DFT (PBEsol) run on PbAgCoFe [F-43m, #216], at 6 gigapascals finished: mean Fermi velocity = 3.440 10⁵ m/s, largest spin moment on one atom = 2.815 μB
PBE+U run on V2MnBa3O9 [P63/mmc, #194] finished: formation energy = -2.83 eV/atom
DFT (PBEsol) run on B2 HfPt [Pm-3m] finished: density = 17.34 g/cm³, mean distance to the nearest neighbour = 2.854 Å, lattice constant a = 3.295 Å, mean distance from the Hf site to its 8 nearest neighbours = 2.854 Å [expt.: a = 3.23 Å (diffraction)]
PET-OMAD-S (machine-learned potential) run on SnCs2GeI6 [P4/m, #83], -1% uniaxial deformation along [100] finished: energy relative to the unstrained cell = 0.231 meV/atom, uniaxial stress, positive in tension = -0.172 GPa
DFT (PBEsol) run on zinc-blende BeSe [F-43m] finished: calculated smallest direct gap = 4.264 eV [expt.: smallest direct gap 5.5 eV (zincblende, direct gap at zone centre)]
MACE-MPA-0 (machine-learned potential) run on Sc3AlO6 [R3, #146] finished: elastic constant C44 = 90.75 GPa
DFT (PBE) run on Li2ZnSnS4 [I-42m] finished: electron effective mass = 0.27 m_e
DFT-LDA run on MoSnTe4 [P2/m, #10] (remark: without LO-TO splitting) finished: highest zone-center phonon = 209 cm-1
DFT (PBE) run on Ga7Fe2Mg3 [C2/c, #15] finished: magnetic moment = 0.00 μB/atom
rev-vdW-DF2 run on HfSeTe [P-6m2], -1% biaxial strain in the (0001) plane (remark: doubtful) finished: density of states within about 0.2 eV of the Fermi level = 0.361 states/eV per atom
GFN1-xTB (tight binding) run on Si2GeSn [P3m1], +1.6% biaxial strain in the (11-20) plane finished: energy relative to the unstrained cell = 4.055 meV/atom, mean in-plane stress, positive in tension = 1.677 GPa
PET-OMAD-S (machine-learned potential) run on Ti2PbSrO6 [Fm-3m, #225], +0.75% uniaxial deformation along [111] finished: energy relative to the unstrained cell = 0.555 meV/atom, uniaxial stress, positive in tension = 1.950 GPa